Computed values

Calculations on LiZnN [P-43m] with DFT (LDA) yield a bulk modulus of 121 GPa.
With DFT-PBEsol, we obtain for Cd5HgS3Se3 [Cm] (+2% (001) biaxial strain) a calculated band gap of 0.4 eV.
Calculations on WSeTe [P-3m1] (P-3m1 order with 10% unlike pairs) with DFT-HSE06 (remark: doubtful: it includes the strain energy of another functional's geometry) yield an energy relative to the P63mc order of 4.618 meV/atom.
With DFT-r2SCAN, we obtain for W2C [P-31m] (-0.75% (0001) biaxial strain) a lattice constant a of 5.195 Å, a lattice constant c of 4.785 Å, a density of 16.91 g/cm³, a mean distance to the nearest neighbour of 2.097 Å, a shortest distance from W to its first shell of neighbours of 2.092 Å and a longest distance from W to its first shell of neighbours of 2.115 Å. Experiment gives unstrained W2C (P-31m) a = 5.19, c = 4.724 Å (neutron powder diffraction). Experiment gives unstrained W2C (phase not stated) a density of 17.3 g/cm³.
Calculations on ordered Sn0.875Si0.125 [Cm] with r2SCAN+D3(BJ) yield a density of states within about 0.2 eV of the Fermi level of 0.042 states/eV per atom.
With MACE-MPA-0 (machine-learned potential), we obtain for 2H-Si0.5Ge0.5 a bulk modulus of 77 GPa.
With AM05, we obtain for ZnMnSSe [R3m] (remark: not the ground state) a volume of 17 Å³/atom.
Calculations on Ba4Ti2PtO10 [Cmce] with DFT-PBEsol (remark: doubtful) yield a hole mass (harmonic mean over directions) of 2.306 m_e.
With EAM (force field), we obtain for PtCu5 [P-3m1] a volume of 12 Å³/atom.
With DFT-PBEsol, we obtain for ordered KSn0.5Ge0.5O2 [C2] a density of 4.088 g/cm³, a mean distance to the nearest neighbour of 2.053 Å, a lattice constant a of 7.961 Å, a lattice constant b of 7.214 Å, a lattice constant c of 5.777 Å and a β of the conventional cell of 125.2 °.
With DFT-PBE, we obtain for rocksalt ZnS [Fm-3m] a volume of 17 Å³/atom. In experiments on ZnS (16-layer polytype, P63mc), the volume is 19.78 Å³/atom (diffraction).
With DFT-PBE, we obtain for Cr3O [P-31c] (-1.2% strain applied along the [0001] axis) a density of states within about 0.4 eV of the Fermi level of 1.110 states/eV per atom.
With RPBE, we obtain for ordered Zr0.25Ti0.75N [Pm-3m] (+2% strain applied along the [001] axis) a density of states within about 0.2 eV of the Fermi level of 0.456 states/eV per atom, an energy relative to the unstrained cell of 4.713 meV/atom and a uniaxial stress, positive in tension of 7.171 GPa.
With DFT-PBEsol, we obtain for ordered HgSe0.5Te0.5 [Amm2] (fixed Cd2SeTe cell) a density of states within about 0.2 eV of the Fermi level of 0.368 states/eV per atom and a mean Fermi velocity of 6.015 10⁵ m/s.
With DFT-PBE, we obtain for TaWC2 [R-3m] a volume of 11 Å³/atom.
With DFT-PBEsol, we obtain for InVSe4 [P21/c] (-1% strain applied along the [010] axis) a lattice constant a of 6.282 Å, a lattice constant b of 6.282 Å, a lattice constant c of 6.377 Å, a density of 6.360 g/cm³, a mean distance to the nearest neighbour of 2.505 Å and a shortest distance from Se to its first shell of neighbours of 2.441 Å.
Calculations on SbGa2AlN4 [P-42m] with DFT-PBEsol (remark: without LO-TO splitting) yield a highest zone-center phonon frequency of 590 cm-1.
Calculations on ordered Ga0.75Al0.25Sb0.25As0.75 [Cm] with PET-OMAD-S (machine-learned potential) yield an elastic Debye temperature of 302.2 K.
With DFT-r2SCAN, we obtain for ordered MnSe0.5Te0.5 [P-6m2] a formation energy of -0.7 eV/atom.
With DFT-PBEsol, we obtain for ordered Ga0.6Al0.4P0.8As0.2 [Cm] a volume of 21 Å³/atom.
With PET-OMAD-S+D3(BJ) (machine-learned potential), we obtain for ordered Sn0.5Si0.5C [P3m1] (P3m1 ordering, 38% unlike pairs) a formation energy of 0.4 eV/atom.
Calculations on ordered GaTe0.5Se0.5 [R3m] (-1.2% (0001) biaxial strain) with r2SCAN+D3(BJ) (remark: without LO-TO splitting) yield a highest zone-center phonon frequency of 300 cm-1.
Calculations on GeTe2O6 [P21/c] with DFT-r2SCAN yield a density of 5.123 g/cm³, a mean distance to the nearest neighbour of 1.884 Å, a lattice constant a of 5.246 Å, a lattice constant b of 7.112 Å, a lattice constant c of 8.934 Å and a β of the conventional cell of 124.5 °.
With HSEsol, we obtain for TiSnSi2O8 [P3] a calculated band gap of 5.3 eV.